{"compound": "MgRuVO₆", "space_group": "P4̄2₁m", "method": "r2SCAN", "cell volume per atom [A^3/atom]": 10.3}
{"compound": "Fe5GeB2", "space_group": "I4/mcm", "method": "r2SCAN", "maximum atomic magnetic moment μ_max [μ_B]": 2.63, "saturation magnetization [T]": 1.65, "Fermi-level spin polarization magnitude [%]": 44, "energy by which FM order is favored over the best competing order [meV per magnetic atom]": 23}
{"compound": "Ta₃C₂", "space_group": "P6₃/mmc", "method": "r2SCAN", "net spin moment [μB/atom]": 0.00}
{"compound": "OH2I2", "space_group": "P21", "method": "r2SCAN+D4", "net spin moment [μB/atom]": 0.00}
{"compound": "Cs2NiF5", "space_group": "P4/mmm", "system": "bands: r2scan, kelvin: 600", "method": "r2SCAN+DMFT on the frontier bands at 600 K", "instantaneous local magnetic moment along one axis from DMFT on the frontier bands [μ_B]": 2.73}
{"compound": "MgMn₂F₆", "space_group": "P4₂/mnm", "method": "r2SCAN+U", "net spin moment [μB/atom]": 0.00}
{"compound": "FeNbS₃", "space_group": "P2₁/m", "method": "r2SCAN+rVV10", "theoretical density [g/cm³]": 4.19, "energy relative to competing phases [meV atom⁻¹]": 90, "E_coh [eV/atom]": 5.10, "DOS(EF) [per eV per atom]": 0.07}
{"compound": "K2AgAs", "space_group": "Cmcm", "method": "PBE", "cell volume per atom [A^3/atom]": 30.8, "experimental value": "K2AgAs (C2221): volume = 29.86 Å³/atom (diffraction)"}
{"compound": "CuBeInS3", "space_group": "Cc", "method": "HSE06, on the structure from r2SCAN", "ion-clamped dielectric constant from the HSE06 hybrid functional": 6.13}
{"compound": "MgNi₂O₄", "space_group": "I4₁/amd", "method": "r2SCAN", "net spin moment [μB/atom]": 0.29}
{"compound": "SnSe", "space_group": "P63mc", "method": "r2SCAN+rVV10", "cell volume per atom [A^3/atom]": 29.2, "experimental value": "SnSe (Fm-3m): volume = 27.27 Å³/atom (diffraction)"}
{"compound": "Hg₂WS₂", "space_group": "P3m1", "method": "r2SCAN+rVV10", "theoretical density [g/cm³]": 10.14, "E_coh [eV/atom]": 3.72}